Simulation summary

Ga3PAsSb (#8); DFT (PBE); length of lattice vector a 13.64 angstrom; lattice constant b 4.115 angstrom; cell length c 5.815 angstrom; ρ 4.914 g/cm3; mean nearest-neighbour distance 2.456 angstrom; conventional-cell β 115.2 °
RhSb3 (#204); r2SCAN meta-GGA; length of lattice vector a 9.312 angstrom; vs observed: a = 9.229 Å (skutterudite, 300 K, powder XRD Rietveld)
NiGa2S4, In substituting for Ga in a sheet, 1 in 8; DFT (PBE) (remark: not the ground state); length of lattice vector a 3.684 angstrom; vertical height h between the lowest and highest atoms 9.032 angstrom; average distance from the dopant site to its 4 nearest neighbors 2.470 angstrom; ΔA_atom/A_atom 1.169 %
Ga3AsSb2 (P3m1), Sn substituting for Ga (next to 1 As and 3 Sb), 1 in 12; DFT (PBE); length of lattice vector a 4.335 angstrom; cell length c 10.62 angstrom; average distance from the dopant site to its 4 nearest neighbors 2.789 angstrom; relative variation of the volume per atom 3.087 %
CoFe4 (#87); DFT (PBE); length of lattice vector a 6.373 angstrom; cell length c 2.848 angstrom
HgZn2Mg3O6 (#5); DFT (PBEsol); length of lattice vector a 10.27 angstrom; lattice constant b 4.704 angstrom; cell length c 6.562 angstrom; ρ 5.473 g/cm3; mean nearest-neighbour distance 1.995 angstrom; conventional-cell β 106.8 °
Bi4Pt4GdLa3 (#215); DFT (PBE); length of lattice vector a 6.929 angstrom
ZnBiHf (#123); DFT (PBEsol); length of lattice vector a 3.234 angstrom; cell length c 12.59 angstrom; ρ 11.42 g/cm3; mean nearest-neighbour distance 3.030 angstrom; smallest interatomic separation 2.849 angstrom